Computed values

β-Sn3N4 in P63/m, +0.75% uniaxial strain along [0001] by DFT (PBE) → lattice parameter a 8.920 angstrom, unit-cell parameter c 3.498 angstrom, crystal density 5.678 g/cm^3, mean nearest-neighbour distance 2.054 angstrom, minimum first-shell coordination distance d_min of Sn 2.047 angstrom, maximum first-shell Sn–neighbour separation r_max 2.078 angstrom [expt.: unstrained Sn3N4 (γ, spinel, Fd-3m): density 7.42 g/cm³]
NbHf₂VC₄ in Pmmm, no. 47 by DFT (PBEsol) → volume 11.1 Å^3/atom
GaAl2N3 in Cm by DFT-LDA → hole conductivity effective mass (directional harmonic mean) 0.651 m₀
Ti2Ge2SeS in P4mm by PET-OMAD-S (machine-learned potential) → E_form -0.92 eV per atom
VWO₄ in I4̄m2, no. 119 by optB88-vdW (remark: doubtful: it includes the strain energy of another functional's geometry) → E_form -2.39 eV per atom
akimotoite (MgSiO3) in R-3, -2% biaxial strain in the (0001) plane by DFT (PBEsol) → average electron effective mass 0.39 m₀
Ag₂AuCo in Pmm2, no. 25 by PET-OMat-S (machine-learned potential) → min. optical phonon freq. at Γ (imag. as negative) 61.23 1/cm
Ni₄YGd₃Sb₄ in P4̄3m, no. 215, P = 12 GPa by r2SCAN meta-GGA → total magnetic moment per atom 1.75 μ_B/atom
L12 GaPt₃ in Pm3̄m, no. 221 by DFT (PBEsol) → density of states N(E) averaged over approximately E_F ± 0.2 eV 0.626 states/eV per atom, mean Fermi speed 3.542 10⁵ m/s, G_VRH 94.72 GPa, aggregate Young's modulus Y (VRH) 252.3 GPa, single-crystal elastic constant C11 348.0 GPa, single-crystal elastic constant C12 201.4 GPa
LiRb₅S₆ in Amm2, no. 38 by DFT (PBE) → crystal density 2.484 g/cm^3, mean nearest-neighbour distance 2.649 angstrom, lattice parameter a 6.141 angstrom, unit-cell edge length b 15.79 angstrom, unit-cell parameter c 8.640 angstrom, average Rb-site bond length (6 nearest neighbors) 3.373 angstrom
zinc-blende ZnSe in F-43m by rev-vdW-DF2 → θ_D from elastic constants 261.2 K [expt.: Debye temperature 271 K (calorimetric, extrapolated to 0 K)]
VTaSi₄ in P6₂22, no. 180 by r2SCAN meta-GGA → density of states N(E) averaged over approximately E_F ± 0.4 eV 0.369 states/eV per atom, configurational energy (P2 ordering taken as zero) 7.423 meV atom⁻¹
Al₃Ga₃NP₅ in Cm, no. 8 by PBE0@PBE → theoretical direct band gap 1.406 eV
Na2NdBiSb in P4/nmm by DFT (PBE) → density of states N(E) averaged over approximately E_F ± 0.2 eV 3.748 states/eV per atom, spin polarization P close to the Fermi level 97.27 %, highest spin magnetic moment among all atomic sites 3.538 μB
CdMn3Te4 in P-3m1 by DFT (PBE) (remark: not the ground state) → volume 24.5 Å^3/atom
TaCuO₃ in R3̄c, no. 167 by MACE-MPA-0 (machine-learned potential) → compression modulus 205 GPa
Ga3AlN4 in P-43m, +1% uniaxial strain along [111] by SevenNet-0+D3(BJ) (machine-learned potential) → volume 11.3 Å^3/atom
RuTaO₄ in Pmmm, no. 47 by PET-OMat-S (machine-learned potential) → volume 11.4 Å^3/atom
W₃HfS₄O₄ in Cmmm, no. 65 by DFT (PBE) → E_form -1.28 eV per atom
V₃CoBaO₁₀ in P1̄, no. 2 by r2SCAN meta-GGA → total magnetic moment per atom 0.00 μ_B/atom
Sn₄Au₂NiCo in C2/m, no. 12, -4.5% (001) biaxial strain by SevenNet-l3i5 (machine-learned potential) → volume 19.6 Å^3/atom
LaAlInN3 in P3m1, on the lattice of YAlInN3 by PET-MAD-S 1.6 (machine-learned potential) → min. optical phonon freq. at Γ (imag. as negative) 97.74 1/cm
fcc Pd by DFT (PBE) → volume 15.5 Å^3/atom [expt.: volume 14.75 Å³/atom (diffraction)]
InSc₂YN₄ in I4̄m2, no. 119 by PET-OMAD-S+D3(BJ) (machine-learned potential) → single-crystal elastic constant C44 127.0 GPa, Poisson's ratio (Voigt–Reuss–Hill average) 0.225, aggregate compressional wave velocity V_P 7.670 km/s, transverse acoustic velocity v_T in polycrystalline form 4.571 km/s, θ_D from elastic constants 657.2 K
Sn₄CuAu₂Co in P2/m, no. 10, +0.75% axial strain in the [001] direction by r2SCAN meta-GGA → lattice parameter a 5.293 angstrom, unit-cell edge length b 4.159 angstrom, unit-cell parameter c 7.248 angstrom, crystal density 10.32 g/cm^3, mean nearest-neighbour distance 2.629 angstrom, minimum first-shell coordination distance d_min of Co 2.615 angstrom
AgNaSe in P4/nmm, no. 129 by PBEsol0 → theoretical band gap 1.84 eV
NiCo₂VSi₂ in P2₁/m, no. 11 by revPBE → theoretical band gap 0.00 eV
rhodochrosite (MnCO₃) by DFT (PBE) → G_VRH 41.03 GPa, aggregate Young's modulus Y (VRH) 107.9 GPa, highest spin magnetic moment among all atomic sites 4.194 μB, Poisson's ratio (Voigt–Reuss–Hill average) 0.315, aggregate compressional wave velocity V_P 6.464 km/s [expt.: ordered moment 5 μB (calcite, for Mn)]
NiCrSe₂ in P3̄m1, no. 164, under uniaxial strain of +1.6% in the [11̄00] direction, other dimensions fixed by HSEsol → theoretical band gap 0.00 eV
HgRbBr₃ in Pm3̄m, no. 221 by PET-OMat-S (machine-learned potential) (remark: without LO-TO splitting) → highest phonon wavenumber at q = 0 (without LO–TO splitting) 131 1/cm
CuCo in C2/m, no. 12, R3̄m ordered phase by PET-OMat-S (machine-learned potential) → volume 11.3 Å^3/atom
Ga₄Te₃S in P3m1, no. 156 by PBE+D3(BJ) → hole conductivity effective mass (directional harmonic mean) 0.300 m₀, G_VRH 17.61 GPa, aggregate Young's modulus Y (VRH) 44.04 GPa, single-crystal elastic constant C11 76.99 GPa, single-crystal elastic constant C12 20.78 GPa